marcasite-type iron diphosphide / r2SCAN / volume 12.6 Å3/atom
Gd2 Ni1 [No. 194] / r2SCAN / volume 26.4 Å3/atom
Al1 Ir1 Si1 [No. 216] / r2SCAN / volume 15.8 Å3/atom
CoCuGa [P2/m] / r2SCAN / volume 11.7 Å3/atom
iron disilicide (FeSi₂) [No. 12] / r2SCAN / volume 12.0 Å3/atom [experimental value: FeSi2 (P4/mmm): volume 12.88 Å³/atom (diffraction)]
Au4 Cs1 Sn5 [No. 187] / PBE / volume 28.4 Å3/atom
B4 Ir3 Ti1 [No. 176] / r2SCAN / volume 10.5 Å3/atom
BaLu2O4 [Fd-3m] / r2SCAN / volume 16.7 Å3/atom